First-principles data

W3TeS5 in Pnma was studied in HSE, where its calculated minimum direct band gap equals 2.09 eV and its calculated Eg (with SOC) equals 1.66 eV. ordered ZnTe0.8Se0.2 in I-4 was studied in HSE, where its calculated minimum direct band gap equals 2.21 eV. Within HSE, Al2Ge2O7 in Fdd2 is found to have a calculated minimum direct band gap of 5.43 eV. Within r2SCAN+rVV10, MgInSbTe in Pmn21 is found to have a calculated minimum direct band gap of 1.25 eV. Within HSE, CrVO4-type iron vanadate is found to have a calculated minimum direct band gap of 3.40 eV, a volumetric mass density of 3.96 g/cm^3 and a ΔE vs. competing phases of 23 meV/atom. Experiment gives FeVO4 (P-1) an optical gap of 2.1 eV and a density of 3650 kg/m³. Within HSE, BiZn2Sb3O12 in Cmm2 is found to have a calculated minimum direct band gap of 1.99 eV, a calculated Eg (with SOC) of 2.03 eV, a volumetric mass density of 7.12 g/cm^3 and a ΔE vs. competing phases of 45 meV/atom. BaCaLuSi2O2N2F5 in I-4 was studied in HSE, where its calculated minimum direct band gap equals 3.43 eV and its calculated Eg (with SOC) equals 2.55 eV. Within HSE, Na5WSbS8 in P-4 is found to have a calculated minimum direct band gap of 2.89 eV. Within HSE, Al2Si6C7O in Pmc21 is found to have a calculated minimum direct band gap of 3.49 eV. Within HSE, grossular garnet Ca3Al2Si3O12 is found to have a calculated minimum direct band gap of 7.08 eV. SrSnTe2 in P-3m1 was studied in r2SCANh, where its calculated minimum direct band gap equals 1.10 eV, its calculated Eg (with SOC) equals 0.90 eV, its volumetric mass density equals 5.47 g/cm^3 and its ΔE vs. competing phases equals 31 meV/atom. Within HSE, K3YH6 in P21/c is found to have a calculated minimum direct band gap of 4.01 eV. Within HSE, Cd3Hf5O13 in R-3 is found to have a calculated minimum direct band gap of 4.23 eV. SrMg2F6 in P-31m was studied in HSE, where its calculated minimum direct band gap equals 9.48 eV. zinc metagermanate (ZnGeO3) in C2/c was studied in HSE, where its calculated minimum direct band gap equals 4.03 eV and its calculated Eg (with SOC) equals 3.87 eV. Within HSE, ordered GeSe0.75S0.25 in R3m is found to have a calculated minimum direct band gap of 0.45 eV and a calculated Eg (with SOC) of 0.44 eV. In experiments on GeSe0.75S0.25 (alloy, Pnma), the band gap is 1.27 eV (nanostructure, diffuse reflectance). aluminum phosphate (AlPO4) in P-421c was studied in HSE, where its calculated minimum direct band gap equals 7.30 eV. Within HSE, Mg9Sb2AsN3 in P4/mmm is found to have a calculated minimum direct band gap of 1.75 eV. In2Se3 in R3m was studied in HSE, where its calculated minimum direct band gap equals 1.40 eV and its calculated Eg (with SOC) equals 1.15 eV. Measurements on In2Se3 (R3m) find a band gap of 1.42 eV (alpha, 3R rhombohedral, single crystal, UV-vis absorption) and a band gap of 1.25 eV (alpha (3R), rhombohedral layered, 300 K, scanning tunnelling spectroscopy). Within r2SCAN+U, low-temperature tetragonal (LTT) Nd2NiO4 (remark: 4f levels left out) is found to have a calculated minimum direct band gap of 3.04 eV and a calculated Eg (with SOC) of 2.55 eV. Pb2YSbO6 in P2/c was studied in r²SCAN, where its calculated minimum direct band gap equals 2.93 eV. Within HSE, AcWN3 in R3c is found to have a calculated minimum direct band gap of 1.96 eV, a calculated Eg (with SOC) of 1.72 eV, a volumetric mass density of 11.21 g/cm^3 and a ΔE vs. competing phases of -53 meV/atom. GeSCl2 in Pna21 was studied in HSE, where its calculated minimum direct band gap equals 4.66 eV, its calculated Eg (with SOC) equals 4.59 eV, its volumetric mass density equals 1.87 g/cm^3 and its ΔE vs. competing phases equals 8 meV/atom. Ca4HfN4 in Cmcm was studied in HSE, where its calculated minimum direct band gap equals 2.56 eV and its calculated Eg (with SOC) equals 2.51 eV. Within r2SCAN+rVV10, LiAlC in Pnma is found to have a calculated minimum direct band gap of 1.26 eV. Within r²SCAN, bixbyite indium oxide in Ia-3 is found to have a calculated minimum direct band gap of 1.66 eV. Measurements on it find a band gap of 2.8 eV (cubic). Within HSE, CdZn3Se4 in P-43m is found to have a calculated minimum direct band gap of 2.16 eV. In the lab, CdZn3Se4 (alloy, F-43m) shows a band gap of 2.46 eV (film, 15 K, photoluminescence). Within HSE, La2CoVO6 in P21/c is found to have a calculated minimum direct band gap of 2.31 eV. barium tantalum oxynitride (BaTaO2N) in Cmcm was studied in HSE, where its calculated minimum direct band gap equals 1.99 eV and its calculated Eg (with SOC) equals 1.97 eV. Experimentally, BaTaO2N (perovskite, Pm-3m) has an optical gap of 1.9 eV (powder, 298 K, diffuse reflectance onset). Y6O6(CN2)2Te in P-3m1 was studied in r²SCAN, where its calculated minimum direct band gap equals 1.11 eV. Within HSE06+D3, Sb2Te2S in R-3m is found to have a calculated minimum direct band gap of 0.14 eV, a calculated Eg (with SOC) of 0.26 eV, a volumetric mass density of 6.40 g/cm^3 and a ΔE vs. competing phases of 3 meV/atom. Within HSE, YRhO3 in Pnma is found to have a calculated minimum direct band gap of 2.63 eV.